Simulation summary

monoclinic AlBN$_2$ in No. 8, neutral B-site vacancy (site 1 of 3), 36-atom host supercell
functional: PBE+D3(BJ)
remark: doubtful
theoretical largest gap near E$_F$: 2.276 eV
theoretical gap between the highest occupied and lowest unoccupied levels: 0.135 eV

tetragonal ordered Cd$_{0.5}$Zn$_{0.5}$Se in No. 115, Cd-site Cu, 12.5% Cu doping
functional: DFT-PBEsol
theoretical largest gap near E$_F$: 0.631 eV
theoretical gap between the highest occupied and lowest unoccupied levels: 0.000 eV
expt.: undoped Cd0.5Zn0.5Se (alloy, F-43m): band gap 2.1 eV (experimental value quoted from Adachi's 2009 compilation)

tetragonal ordered Zn$_2$Sn$_{0.5}$Si$_{0.5}$O$_4$ in No. 82, neutral O-site vacancy (next to 1 Si), 28-atom host supercell
functional: DFT-PBE
theoretical largest gap near E$_F$: 1.917 eV
theoretical gap between the highest occupied and lowest unoccupied levels: 1.917 eV

trigonal Cd$_2$ZnCl$_6$ in No. 164
functional: DFT-HSE06
theoretical largest gap near E$_F$: 5.113 eV
theoretical gap between the highest occupied and lowest unoccupied levels: 5.113 eV

tetragonal thorium oxyselenide (ThOSe) in No. 129, Se-site S, substitution level 1/8
functional: PBE0
theoretical largest gap near E$_F$: 2.401 eV
theoretical gap between the highest occupied and lowest unoccupied levels: 2.401 eV
expt.: undoped ThOSe (P4/nmm): band gap 1.65 eV (single crystal, single-crystal optical absorption)

trigonal ordered Mg$_{0.25}$Zn$_{0.75}$S$_{0.5}$Se$_{0.5}$ in No. 156, Zn-site Cu (next to 4 Se), substitution level 1/12
functional: HSE06+D3(BJ)
remark: doubtful: a missing or small moment may come from starting with too little spin, or none
theoretical largest gap near E$_F$: 2.217 eV
theoretical gap between the highest occupied and lowest unoccupied levels: 0.000 eV
total spin magnetic moment of the cell: 0.000 Bohr magnetons
largest on-site spin moment: 0.000 Bohr magnetons

orthorhombic LAO (LaAlO$_3$) in No. 74, La-site Bi, substitution level 1/8
functional: PW91
theoretical largest gap near E$_F$: 4.124 eV
theoretical gap between the highest occupied and lowest unoccupied levels: 4.124 eV
expt.: undoped LaAlO3 (R-3c): band gap 5.6 eV (single crystal, optical measurement)

trigonal HgTiN$_2$ in No. 156, N-site Si (4-fold site), substitution level 1/18
functional: DFT-PBE
theoretical largest gap near E$_F$: 0.559 eV
theoretical gap between the highest occupied and lowest unoccupied levels: 0.059 eV